{"formula": "TeO", "sg": "P21", "xc": "r2SCAN+rVV10", "volume [Å³/atom]": 20.9}
{"formula": "PdTaY2S6", "sg": "P-1", "xc": "r2SCAN+rVV10", "volume [Å³/atom]": 22.3}
{"formula": "GaZnMn2", "sg": "P4/mmm", "xc": "r2SCAN", "volume [Å³/atom]": 14.2}
{"formula": "RhTaMoO7", "sg": "C2221", "case": "no spin", "xc": "r2SCAN+rVV10", "volume [Å³/atom]": 11.2}
{"formula": "CuCrO(AsO4)", "sg": "C2/c", "xc": "r2SCAN", "volume [Å³/atom]": 11.2}
{"formula": "W3Nb6Ca2Na2Te3O36", "sg": "P-3m1", "xc": "r2SCAN", "volume [Å³/atom]": 13.4}
{"formula": "AgCu2PO4", "sg": "P4/nmm", "xc": "r2SCAN+rVV10", "volume [Å³/atom]": 11.4}
{"formula": "Zn5O4", "sg": "I-4", "xc": "r2SCAN+rVV10", "volume [Å³/atom]": 11.6}
{"formula": "TiCO3", "sg": "Cmmm", "xc": "r2SCAN+U+rVV10", "volume [Å³/atom]": 11.1}
{"formula": "K15BiO20P4", "sg": "I-4", "xc": "r2SCAN", "volume [Å³/atom]": 17.4}
{"formula": "Ca6Si2N", "sg": "Fm-3m", "xc": "r2SCAN+rVV10", "volume [Å³/atom]": 24.3}
{"formula": "Al2Fe2Mn", "sg": "I4mm", "xc": "r2SCAN", "volume [Å³/atom]": 13.0}
{"formula": "VFeCoO5", "sg": "C2/c", "xc": "r2SCAN+U", "volume [Å³/atom]": 12.1}
{"formula": "Ni2FeTb3C3", "sg": "Cccm", "xc": "r2SCAN", "volume [Å³/atom]": 15.4}
{"formula": "ReYNSeF2", "sg": "Immm", "xc": "r2SCAN+rVV10", "volume [Å³/atom]": 14.0}
{"formula": "Nb2MnN3", "sg": "C2/m", "xc": "r2SCAN", "volume [Å³/atom]": 10.6}
{"formula": "ScFeCaO4", "sg": "P21/c", "xc": "r2SCAN+U", "volume [Å³/atom]": 11.2}
{"formula": "Ti3S4F", "sg": "P1", "xc": "r2SCAN+rVV10", "volume [Å³/atom]": 16.9}
{"formula": "Bi2Mg10Te7", "sg": "P21", "xc": "r2SCAN+rVV10", "volume [Å³/atom]": 32.6}
{"formula": "W4V5Si7", "sg": "I222", "case": "treated as non-magnetic", "xc": "r2SCAN", "volume [Å³/atom]": 13.3}
{"formula": "SnIn2O5", "sg": "Pnma", "xc": "r2SCAN+rVV10", "volume [Å³/atom]": 12.5}
{"formula": "IrAl2KO6", "sg": "P312", "xc": "r2SCAN+rVV10", "volume [Å³/atom]": 13.9}
{"formula": "Fe2N", "sg": "P-1", "xc": "r2SCAN", "volume [Å³/atom]": 10.2, "expt.": "Fe2N (P-31m): volume 9.75 Å³/atom (diffraction)"}
{"formula": "TaY2O5", "sg": "P-1", "xc": "r2SCAN", "volume [Å³/atom]": 13.1}